First-principles data

At the rev-vdW-DF2 level, In2CuSn3 (P63/mmc) (remark: doubtful) shows a DOS within ~0.4 eV of E<sub>F</sub> of 0.501 states/eV per atom.

According to LDA, Pd2NBr (P42) has a DOS within ~0.4 eV of E<sub>F</sub> of 0.608 states/eV per atom.

At the LDA level, Mo<sub>2</sub>Re<sub>2</sub>SSe<sub>7</sub> (P3m1) (at p = 4 GPa) shows a DOS within ~0.4 eV of E<sub>F</sub> of 0.551 states/eV per atom.

At the LDA level, AlB5As6 (Amm2) (at 0.5 GPa) (remark: doubtful) shows a DOS within ~0.4 eV of E<sub>F</sub> of 0.074 states/eV per atom.

At the PBE+D3(BJ) level, Hf<sub>2</sub>S<sub>2</sub>TeSe (P3m1) (biaxially strained by -1.2% in the (0001) plane) shows a DOS within ~0.4 eV of E<sub>F</sub> of 0.179 states/eV per atom, an E(ε) − E(0) of 2.841 meV/atom and an average in-plane stress (tensile positive) of -1.445 GPa.

At the LDA level, Ga<sub>3</sub>N<sub>2</sub>P (P3m1) shows a DOS within ~0.4 eV of E<sub>F</sub> of 0.063 states/eV per atom.

At the optB88-vdW level, ZrTi<sub>6</sub>N<sub>7</sub> (C2/m) (biaxially strained by +0.8% in the (001) plane) shows a DOS within ~0.4 eV of E<sub>F</sub> of 0.429 states/eV per atom.

At the PBEsol level, FeGe<sub>2</sub> (Fmmm) (biaxially strained by +2% in the (001) plane) shows a DOS within ~0.4 eV of E<sub>F</sub> of 0.446 states/eV per atom, a largest local magnetic moment (spin contribution) of 1.370 μ_B, an E(ε) − E(0) of 10.44 meV/atom and an average in-plane stress (tensile positive) of 5.933 GPa. Experimentally, unstrained FeGe2 (I4/mcm) has an ordered moment of 1.2 μB (for Fe).

According to PBE+D3(BJ), WMo2VSO7 (Cm) (remark: doubtful) has a DOS within ~0.4 eV of E<sub>F</sub> of 0.199 states/eV per atom.

At the PBEsol level, Ni8Ge3Si (Pmm2) (-0.75% uniaxial strain along [010]) shows a DOS within ~0.4 eV of E<sub>F</sub> of 0.549 states/eV per atom, an E(ε) − E(0) of 0.571 meV/atom and a σ<sub>uniaxial</sub> (tensile > 0) of -2.196 GPa.

According to PBEsol, WHf3O8 (C2/m) has a DOS within ~0.4 eV of E<sub>F</sub> of 0.510 states/eV per atom.

According to LDA, MnFe2Pt4Pd5 (Pmmm) has a DOS within ~0.4 eV of E<sub>F</sub> of 0.971 states/eV per atom, a spin polarization around the Fermi energy of -22.21 % and a largest local magnetic moment (spin contribution) of 3.565 μ_B.

According to PBEsol, Ti4CrMoN6 (C2/m) (+3.6% uniaxial strain along [100]) has a DOS within ~0.4 eV of E<sub>F</sub> of 0.464 states/eV per atom, a spin polarization around the Fermi energy of 6.79 %, a largest local magnetic moment (spin contribution) of 1.881 μ_B, an E(ε) − E(0) of 13.44 meV/atom and a σ<sub>uniaxial</sub> (tensile > 0) of 12.71 GPa.

At the PBEsol level, ScTaSbP (P-6m2) (+1.2% uniaxial strain parallel to [0001]) shows a DOS within ~0.4 eV of E<sub>F</sub> of 0.440 states/eV per atom, an E(ε) − E(0) of 1.045 meV/atom and a σ<sub>uniaxial</sub> (tensile > 0) of 1.198 GPa.

According to PBEsol+SOC, Ni<sub>4</sub>Ag<sub>5</sub>Sn<sub>3</sub> (P3m1) (at p = 6 GPa) has a DOS within ~0.4 eV of E<sub>F</sub> of 0.495 states/eV per atom.

According to PBEsol, Rh2Ni3Al10 (P4/mmm) (+4.5% biaxial strain in the (001) plane, other dimensions held) has a DOS within ~0.4 eV of E<sub>F</sub> of 0.426 states/eV per atom, an E(ε) − E(0) of 48.48 meV/atom and an average in-plane stress (tensile positive) of 10.09 GPa.

At the MS2 level, Zr<sub>3</sub>Al<sub>3</sub>C<sub>5</sub> (P6<sub>3</sub>/mmc) (biaxially strained by -3.6% in the (11-20) plane) shows a DOS within ~0.4 eV of E<sub>F</sub> of 0.089 states/eV per atom, an E(ε) − E(0) of 48.40 meV/atom and an average in-plane stress (tensile positive) of -18.25 GPa.

According to PBE, Hf<sub>3</sub>Cr<sub>3</sub>CN<sub>5</sub> (P3m1) has a DOS within ~0.4 eV of E<sub>F</sub> of 0.375 states/eV per atom, a spin polarization around the Fermi energy of 14.37 % and a largest local magnetic moment (spin contribution) of 2.606 μ_B.

At the r²SCAN+rVV10 level, W<sub>2</sub>MoReSe<sub>8</sub> (Pmm2) shows a DOS within ~0.4 eV of E<sub>F</sub> of 0.221 states/eV per atom.

According to r2SCAN, Pt<sub>3</sub>Sb<sub>2</sub>Se<sub>2</sub> (I2<sub>1</sub>3) has a DOS within ~0.4 eV of E<sub>F</sub> of 0.283 states/eV per atom.

At the r2SCAN level, WVO<sub>4</sub> (Cmmm) ((001)-layered antiferromagnetic order) shows a DOS within ~0.4 eV of E<sub>F</sub> of 0.365 states/eV per atom and a largest local magnetic moment (spin contribution) of 1.389 μ_B.

According to r2SCAN, Nb3WO8 (Cmmm) has a DOS within ~0.4 eV of E<sub>F</sub> of 0.423 states/eV per atom.

According to PBEsol, MnFe2Ni9 (P4/mmm) (-0.8% biaxial strain in the (001) plane) has a DOS within ~0.4 eV of E<sub>F</sub> of 0.806 states/eV per atom, a spin polarization around the Fermi energy of -34.61 %, a largest local magnetic moment (spin contribution) of 3.096 μ_B, an E(ε) − E(0) of 1.404 meV/atom and an average in-plane stress (tensile positive) of -2.342 GPa.

According to PBEsol, ZrTi<sub>3</sub>Nb<sub>2</sub>N<sub>6</sub> (P4/mmm) (+4.5% uniaxial strain parallel to [100]) has a DOS within ~0.4 eV of E<sub>F</sub> of 0.453 states/eV per atom, an E(ε) − E(0) of 23.96 meV/atom and a σ<sub>uniaxial</sub> (tensile > 0) of 16.67 GPa.

At the PBEsol level, Sn<sub>3</sub>N<sub>2</sub>P<sub>2</sub> (P2<sub>1</sub>/m) (remark: doubtful) shows a DOS within ~0.4 eV of E<sub>F</sub> of 0.034 states/eV per atom.

According to LDA, Ge<sub>3</sub>Ga<sub>2</sub>Te<sub>6</sub> (R3m) has a DOS within ~0.4 eV of E<sub>F</sub> of 0.317 states/eV per atom.

At the TPSS level, Mo<sub>2</sub>Pd<sub>3</sub> (Cmcm) (remark: doubtful: the average over energy may be far from the value at the Fermi level itself, and can even change the other way) shows a DOS within ~0.4 eV of E<sub>F</sub> of 0.820 states/eV per atom.

According to PBE, Ta2TiCrO8 (Imm2) (remark: doubtful) has a DOS within ~0.4 eV of E<sub>F</sub> of 0.239 states/eV per atom and a spin polarization around the Fermi energy of 41.81 %.

At the PBE level, fcc Ni ((001)-layered antiferromagnetic order) (remark: doubtful) shows a DOS within ~0.4 eV of E<sub>F</sub> of 2.146 states/eV per atom.

According to r2SCAN, rhombohedral Sb (R-3m) (remark: doubtful) has a DOS within ~0.4 eV of E<sub>F</sub> of 0.141 states/eV per atom.

At the PBEsol level, TiVO<sub>4</sub> (P2<sub>1</sub>/c) (biaxially strained by -1.5% in the (001) plane) shows a DOS within ~0.4 eV of E<sub>F</sub> of 0.443 states/eV per atom, a spin polarization around the Fermi energy of 77.27 %, a largest local magnetic moment (spin contribution) of 0.908 μ_B, an E(ε) − E(0) of 6.062 meV/atom and an average in-plane stress (tensile positive) of -6.202 GPa.

At the r²SCAN+rVV10 level, Co4GeSi3 (P21) shows a DOS within ~0.4 eV of E<sub>F</sub> of 0.534 states/eV per atom.